Calculations on Ti₂TcZn [Fm-3m] with r²SCAN yield a ΔHf of -0.40 eV/atom.
Calculations on Ba₅IrGa₅ [P-6m2] with r²SCAN yield a ΔHf of -0.37 eV/atom.
With r2SCAN+rVV10, we obtain for Ti₅Se₄S₂Cl₈ [P3] a ΔHf of -1.62 eV/atom.
Calculations on InTeI [R-3m] with rev-vdW-DF2 yield a ΔHf of -0.36 eV/atom.
Calculations on Li₂PtI₄ [Cmcm] with r2SCAN+D4 yield a ΔHf of -0.79 eV/atom.
Calculations on BaCdTiS₄ [I-4] with PBE yield a ΔHf of -1.33 eV/atom.
Calculations on LiLaSb2 [P4/nmm] with PBE yield a ΔHf of -0.92 eV/atom.
Calculations on BiFeO₃ (bismuth ferrite) [Pcca] with r2SCAN+rVV10 yield a ΔHf of -1.31 eV/atom.
With LDA, we obtain for V₂CoRu [Fm-3m] a ΔHf of -0.13 eV/atom.
With r²SCAN, we obtain for RbLiBr2 [I-42d] a ΔHf of -1.83 eV/atom.
With HSE06, we obtain for Mn₂(BF₄)F₃ [C2] a ΔHf of -2.94 eV/atom.
Calculations on CsWF₇ (cesium heptafluorotungstate(VI)) [R3m] with PBE0 yield a ΔHf of -2.88 eV/atom.
With r²SCAN, we obtain for Ca2Ni3As4 [P4mm] a ΔHf of -0.74 eV/atom.
Calculations on MgS₂O₇ (magnesium pyrosulfate) [Imm2] with HSE06 yield a ΔHf of -1.68 eV/atom.
With r2SCAN+rVV10, we obtain for MnBe₂P₂ [P-3m1] a ΔHf of -0.40 eV/atom.
Calculations on C₅H₁₀PN [Pm] with r2SCAN+D4 yield a ΔHf of -0.07 eV/atom.
With r²SCAN, we obtain for Yb₂AsI [R-3m] a ΔHf of -1.57 eV/atom.
Calculations on Cs₂MoBr₄ [P4/mmm] with r2SCAN+rVV10 yield a ΔHf of -1.37 eV/atom.
Calculations on Rb₂Li₂SnO₄ [P-1] with HSE06 yield a ΔHf of -1.68 eV/atom.
Calculations on 1:2 ordered perovskite barium magnesium tantalate with r²SCAN yield a ΔHf of -3.31 eV/atom.
Measurements on BaF2 (Fm-3m) find a formation enthalpy of -1200 kJ/mol (298 K). With PBE, we obtain for BaF₂ (barium fluoride) [P2₁] a ΔHf of -3.82 eV/atom.
When TiS (P63/mmc) is measured, the formation enthalpy is -269.8 kJ/mol (thermochemical tables of Kubaschewski et al.). With PBE, we obtain for TiS (titanium monosulfide) [P6₃/mmc] (spin-unpolarized) a ΔHf of -1.44 eV/atom.
With PBE, we obtain for Ti₄Ni₅Sb₅ [I-4] a ΔHf of -0.56 eV/atom.
With r2SCAN+rVV10, we obtain for BiAuS2 [R-3m] a ΔHf of -0.10 eV/atom.
With PBE, we obtain for RbLiPr2H6 [P4/nmm] a ΔHf of -0.42 eV/atom.
Calculations on SrLaCuPtO₆ [R3] with r²SCAN yield a ΔHf of -1.96 eV/atom.
Calculations on K₃MgH₅ [I4/mcm] with r2SCAN+rVV10 yield a ΔHf of -0.31 eV/atom.
With r²SCAN, we obtain for Ba₃Ir₄Cd₄ [I-43m] a ΔHf of -0.24 eV/atom.
Calculations on BaBeSe₂ [C2/c] with PBE yield a ΔHf of -1.37 eV/atom.
Calculations on YPt₂In [Fm-3m] with r²SCAN yield a ΔHf of -0.99 eV/atom.
Calculations on cubic perovskite RbMgF3 [Pm-3m] with PBE yield a ΔHf of -3.23 eV/atom.
With r²SCAN, we obtain for LaNi₈ [R-3m] a ΔHf of -0.04 eV/atom.